First-principles data

Within PBEsol, trigonal GaScN₂ (space group P3m1) (on the lattice of ScInN2) is found to have a theoretical energy band gap of 1.4 eV.
trigonal ZnBeS₂ (space group P3m1) (+3% biaxial strain in the (0001) plane, other dimensions held) was studied in PET-MAD-S 1.6 (machine-learned potential), where its total energy per atom referenced to zero strain equals 17.83 meV atom⁻¹ and its average in-plane stress (tensile positive) equals 5.255 GPa.
Within PET-OMAD-S (machine-learned potential), rhombohedral VZr₂B₆ (space group R-3m) is found to have a volume per atom of 9 A^3/atom.
In experiments on AlTi2N (P63/mmc), a = 2.989, c = 13.614 Å (powder) and the density is 4.3 g/cm³ (hexagonal H phase, calculated from lattice parameters). MAX-phase AlTi₂N was studied in PBEsol, where its length of lattice vector a equals 2.965 Å, its c equals 13.53 Å, its calculated density equals 4.408 g/cm3, its mean nearest-neighbor separation equals 2.250 Å, its shortest Al–neighbor distance in the first coordination shell equals 2.814 Å and its distance from Al to its farthest first-shell neighbor equals 2.965 Å.
rhombohedral antimony (space group R-3m) (-2% biaxial strain in the (10-10) plane) was studied in PBE, where its Drude ħω_p (rms average over x, y and z) equals 2.600 eV, its total energy per atom referenced to zero strain equals 4.098 meV atom⁻¹ and its average in-plane stress (tensile positive) equals -1.266 GPa.
Within PBEsol, hcp calcium (space group P6₃/mmc) (started as Cmcm) is found to have an in-plane ρ0 × λ (⊥ c) of 27.10 10⁻¹⁶ Ω m², a ρλ along the c-axis of 16.05 10⁻¹⁶ Ω m² and an energy relative to fcc of 2.03 meV atom⁻¹.
tetragonal Zn₂CdS₃ (space group I-4m2) was studied in PBE0@PBE, where its theoretical smallest direct gap equals 3.479 eV.
Within PBEsol, rhombohedral aluminium carbide (space group R-3m) (at 2 GPa) is found to have a ΔV/V0 of -1.175 %.
Within GFN1-xTB (tight binding), zinc-blende BeSe (space group F-43m) (at 10 GPa) is found to have a volume per atom of 16 A^3/atom.
Na2Te (space group Fm-3m) was studied in PET-OMAD-S (machine-learned potential), where its wavenumber of the lowest-lying optical phonon at the Brillouin zone centre (negative if imaginary) equals 133.5 cm⁻¹.
In experiments on AgMg (Pm-3m), the density is 6.013 g/cm³ (beta', single crystal, 350 K) and a = 3.302 Å (diffraction). B2 AgMg was studied in PBEsol, where its calculated density equals 6.201 g/cm3, its mean nearest-neighbor separation equals 2.843 Å, its length of lattice vector a equals 3.283 Å and its average of the 8 shortest interatomic distances from the Ag site equals 2.843 Å.
In3P2Sb (space group I-4m2) was studied in HSE06, where its theoretical smallest direct gap equals 0.689 eV.
In the lab, GaNi (Pm-3m) shows a = 2.88 Å (CsCl type). B2 GaNi was studied in PBEsol, where its calculated density equals 8.993 g/cm3, its mean nearest-neighbor separation equals 2.488 Å, its length of lattice vector a equals 2.873 Å and its average of the 8 shortest interatomic distances from the Ni site equals 2.488 Å.
Within r2SCAN, CsCl-type YZn is found to have an electronic DOS in a window of about ±0.2 eV centered on the Fermi energy of 0.917 states/eV per atom, a ⟨vF⟩ of 3.790 10⁵ m/s, a Drude ħω_p (rms average over x, y and z) of 4.519 eV and a ρ0λ averaged over transport directions of 11.19 10⁻¹⁶ Ω m².
As measured, SrCl2 (Fm-3m) at ambient pressure has a volume of 28.23 Å³/atom (diffraction). fluorite-type strontium chloride (space group Fm-3m) (at 4.5 GPa) was studied in PET-OMat-S (machine-learned potential), where its volume per atom equals 26 A^3/atom.
Within PBEsol, hexagonal Co₆WTa (space group P-6m2) is found to have a length of lattice vector a of 5.071 Å, a c of 4.069 Å, a calculated density of 13.16 g/cm3 and a mean nearest-neighbor separation of 2.455 Å.
Within PBEsol, cubic nickel diphosphide is found to have a Voigt–Reuss–Hill shear modulus of 103.1 GPa, a VRH-averaged elastic modulus E of 256.1 GPa, an elastic constant C11 of 374.4 GPa, an elastic constant C12 of 60.66 GPa, an elastic constant C44 of 77.41 GPa and a νH of 0.242.
hexagonal AlWZrC (space group P6₃mc) was studied in PBE, where its electronic DOS in a window of about ±0.2 eV centered on the Fermi energy equals 0.472 states/eV per atom.
CdZnS2 (space group R3m) was studied in HSE06@PBE, where its theoretical energy band gap equals 2.4 eV.
Within PET-MAD-S 1.6 (machine-learned potential), tetragonal molybdenum dihydride (space group I4/mmm) (on the lattice of TiH2) (remark: doubtful: it relaxed to a cell whose proportions differ from the given one's by over 8%) is found to have an elastic constant C44 of 122.2 GPa, a νH of 0.249, a speed of sound (longitudinal, polycrystalline) of 6.666 km s⁻¹, a polycrystalline transverse sound velocity of 3.855 km s⁻¹ and a Debye temperature from elastic constants of 659.1 K.
HfZrC2 (space group P4/mmm) was studied in PBE, where its volume per atom equals 13 A^3/atom.
In the lab, CaO (Fm-3m) shows a smallest direct gap of 6.88 eV (NaCl structure, 2 K, at X). Within GW (G0W0 from PBE), rock-salt CaO (space group Fm-3m) is found to have a theoretical smallest direct gap of 6.391 eV.
trigonal AlScYN₃ (space group P3m1) (-2% biaxial strain in the (0001) plane) was studied in PBEsol, where its strain perpendicular to the (0001) plane equals 0.909 %.
In the lab, CuAl2 (I4/mcm) shows a shear modulus of 41.4 GPa (4.2 K, ultrasonic pulse-echo) and a Young's modulus of 110 GPa. θ-CuAl₂ was studied in PET-OMAD-S (machine-learned potential), where its Voigt–Reuss–Hill shear modulus equals 35.32 GPa, its VRH-averaged elastic modulus E equals 94.92 GPa, its elastic constant C11 equals 150.8 GPa, its elastic constant C12 equals 76.48 GPa, its elastic constant C13 equals 75.60 GPa and its elastic constant C33 equals 154.9 GPa.